Computed values

- InAlN2 (space group Pna21): GW (G₀W₀@r2SCAN) calculated band gap 3.07 eV [measured: Al0.5In0.5N (alloy, wurtzite, P63mc): optical gap = 2.56 eV (film, sputtered on sapphire, degenerate n-type 10^20-10^21 cm-3, Burstein-Moss shifted)]
- β-NaAlO2: DFT-HSE06 calculated band gap 5.68 eV
- C36H24N6O8S4Zn2 (space group P-1, No. 2): DFT-HSE06 calculated band gap 3.84 eV
- AgAu2SnTe4 (space group I-42m, No. 121): r2SCAN+rVV10 calculated band gap 0.00 eV
- C28H24N2O4S2 (space group P-1): DFT-HSE06 calculated band gap 3.45 eV
- Na6VH8 (space group Fm-3m, No. 225): DFT-HSE06 calculated band gap 3.29 eV
- BaYbAgS3 (space group C2/m, No. 12): DFT-r2SCAN calculated band gap 0.00 eV
- AgBiCr2O8 (space group P-3m1, No. 164): DFT-HSE06 calculated band gap 2.98 eV
- C9H8N2O (space group P-1, No. 2): DFT-HSE06 calculated band gap 3.33 eV
- Bi2NiTcO6 (space group P21/c, No. 14): DFT-HSE06 calculated band gap 2.19 eV
- UNi2Ge2 (space group I4/mmm, No. 139): DFT-r2SCAN calculated band gap 0.00 eV [measured: band gap = 0 eV (ThCr2Si2 type, a metal, no gap)]
- Y2SiCl2 (space group P-3m1, No. 164): r2SCAN+rVV10 calculated band gap 0.07 eV
- PdCr2S4 (space group Fd-3m, No. 227): DFT-HSE06 calculated band gap 0.00 eV
- ErZn3 (space group Pnma, No. 62): DFT-r2SCAN (remark: 4f levels left out) calculated band gap 0.00 eV
- SmOI (space group P4/nmm): DFT-HSE06 (remark: 4f levels left out) calculated band gap 4.61 eV
- Pt5Zn2Si (space group Pbam): DFT-r2SCAN calculated band gap 0.00 eV
- AuVTe4 (space group C2/m, No. 12): DFT-HSE06 calculated band gap 0.00 eV
- Na2TlIrCl8 (space group P2/m, No. 10): DFT-HSE06 calculated band gap 1.81 eV
- Ca2AcNbN4 (space group Pmn21, No. 31): DFT-HSE06 calculated band gap 3.01 eV
- Ag4Cu3F10 (space group I4/mmm, No. 139): DFT-r2SCAN calculated band gap 0.00 eV
- C11H13CrNO5S (space group P-1, No. 2): DFT-HSE06 calculated band gap 3.16 eV
- Cs2AgNbS4 (space group Fddd, No. 70): DFT-HSE06 calculated band gap 2.79 eV
- Ba5Ta2O10 (space group Cmc21): DFT-HSE06 calculated band gap 4.39 eV
- Ba2SnBr (space group C2/m): DFT-HSE06 calculated band gap 0.00 eV
- Sr2InIrO6 (space group Fm-3m, No. 225): DFT-HSE06 calculated band gap 1.14 eV
- ordered Ga0.25Al0.75N (space group Pm, No. 6): GW (G₀W₀@r2SCAN) calculated band gap 5.53 eV [measured: Ga0.25Al0.75N (alloy, P63mc): band gap = 5.2 eV (film, doped, 295 K, photoluminescence)]
- C4H5ON2I (space group P-1): DFT-HSE06 calculated band gap 4.58 eV
- Zn3Co3(AsO4)4 (space group P21/c, No. 14): DFT-HSE06 calculated band gap 3.72 eV
- K2ZnSn2Se6 (space group P4/ncc, No. 130): DFT-HSE06 calculated band gap 2.48 eV [measured: K2ZnSn2Se6 (tetragonal): band gap = 1.71 eV]
- Ag2HgSnTeS3 (space group Cm, No. 8): DFT-HSE06 calculated band gap 0.66 eV
- Li3Mg2NpO6 (space group C2/m): DFT-HSE06 calculated band gap 3.17 eV
- Ca3WO6 (space group C2/m, No. 12): DFT-HSE06 calculated band gap 4.61 eV [measured: Ca3WO6 (P21/c): band gap = 3.6 eV (powder, diffuse reflectance)]